DFT results

compound  symmetry  case  functional  result  lab value
AlV3C  Pm-3m  -  r2SCAN  magnetization M 0.4 μB/atom  -
MnO  Cccm  -  r2SCAN+U  mean atomic volume 12 Å3/atom  MnO (Fm-3m): volume 11.02 Å³/atom (diffraction)
AcBr3  R-3  -  HSE06  calculated minimum direct band gap 5.70 eV  -
U3N5  R-3m  -  r2SCAN  formation energy from the elements -1.6 eV atom⁻¹  -
BeCa2P2  I-42d  -  HSE06  formation energy from the elements -1.0 eV atom⁻¹  -
YCs3Br6  P21/c  -  r2SCAN  magnetization M 0.0 μB/atom  -
InMg  P4/mmm  -  PBE  mean atomic volume 24 Å3/atom  volume 23.03 Å³/atom (diffraction)
ReMgO4  C2/m  -  r2SCAN  magnetization M 0.0 μB/atom  -
KNbAs2O8  C2/m  -  r2SCAN+rVV10  bulk modulus B 35 GPa  -
Fe13La2Si4  R3m  -  PBE  mean atomic volume 14 Å3/atom  -
Sc2Ba3O5Cl2  I4/mmm  -  optB86b-vdW  mean atomic volume 18 Å3/atom  -
PtPbF6  R-3m  -  HSE06  calculated minimum direct band gap 4.36 eV  -
Rb2LiRhI6  Fm-3m  -  r2SCAN  formation energy from the elements -1.0 eV atom⁻¹  -
W2Ni2BeB  Pmn21  -  r2SCAN  volumetric mass density 13.22 g/cm3; E_hull (compound itself excluded from the hull) 64 meV per atom; atomization energy per atom 6.16 eV atom⁻¹; DOS at the Fermi level 0.46 per eV per atom  -
CrB3P5  P3m1  compare: mixture  PBEsol against the same mixture  formation energy with respect to competing phases (PBEsol) 39 meV per atom  -
BiYPoSe2  R3m  -  optB86b-vdW  calculated ΔE (lowest direct gap − fundamental gap, free-standing 1L) 0.23 eV; single-layer E_vac − E_VBM (E_vac − EF for a metal) 5.68 eV; work function difference ΔΦ between the two faces of a free-standing layer 1.84 eV; calculated band gap increase from bulk to freestanding monolayer 0.46 eV; 2D magnetization M2D of a freestanding layer 0 μB per nm²  -
MnLiKO3  C2/m  -  r2SCAN+U  largest local moment 2.55 μB; saturation magnetisation μ_0M_s 0.00 T; energy gain of the FM state over the most stable alternative spin configuration -99 meV per magnetic atom  -
GaLuSr2O5  Ima2  -  PBEsol  volumetric mass density 6.23 g/cm3  -
Mg3BN3  P63/m  -  r2SCAN  calculated minimum direct band gap 2.27 eV  -
IrTaSi  Pnma  without spin polarization  PBE  bulk modulus B 259 GPa  -
RbCsSe  P4/nmm  -  PBEsol  Debye-averaged speed of sound 1.45 km s⁻¹; maximum speed of sound in any direction 2.60 km s⁻¹; slowest speed of sound in any crystal direction 1.20 km s⁻¹; characteristic acoustic impedance of the polycrystalline material 9.2 MRayl; amorphous limit of the lattice thermal conductivity at room temperature from the Cahill model 0.22 W/m·K  -
ThMn12-type Fe12Zr  -  -  r2SCAN  mean atomic volume 13 Å3/atom  -
Na2AgI4  Cm  -  r2SCAN  formation energy from the elements -0.9 eV atom⁻¹  -
Ni2RhB  Cmcm  -  r2SCAN  volumetric mass density 9.54 g/cm3; E_hull (compound itself excluded from the hull) 16 meV per atom; atomization energy per atom 5.46 eV atom⁻¹; DOS at the Fermi level 0.84 per eV per atom  -
LiNa5SbP  P-6m2  -  DD-RSH-CAM with spin-orbit coupling  calculated electronic band gap 1.2 eV  -
Ba2CaMn2Bi2O2  I4/mmm  -  r2SCAN  formation energy from the elements -1.6 eV atom⁻¹  -
MnCs3O4  P21/m  -  r2SCAN+U  calculated electronic band gap 2.3 eV  -
KSb  P21/c  -  r2SCAN  formation energy from the elements -0.6 eV atom⁻¹  formation enthalpy -82.42 kJ/mol, or -0.4271 eV/atom (298.15 K, National Bureau of Standards selected value)
SrI2  I4/m  -  r2SCAN+rVV10  formation energy from the elements -1.9 eV atom⁻¹  SrI2 (Pbca): formation enthalpy -135.5 kcal/mol (298 K)
Cr2TlKSe4  P2/m  -  r2SCAN  volumetric mass density 5.85 g/cm3; E_hull (compound itself excluded from the hull) -2 meV per atom; atomization energy per atom 3.43 eV atom⁻¹  -
AgO  P42/mmc  -  r2SCAN  volumetric mass density 7.08 g/cm3; atomization energy per atom 3.01 eV atom⁻¹; DOS at the Fermi level 0.42 per eV per atom  AgO (P21/c): density 7.5 g/cm³ (298 K)
AlHfAu2  Fm-3m  -  r2SCAN  volumetric mass density 14.02 g/cm3; E_hull (compound itself excluded from the hull) 49 meV per atom; atomization energy per atom 4.72 eV atom⁻¹; DOS at the Fermi level 0.26 per eV per atom  -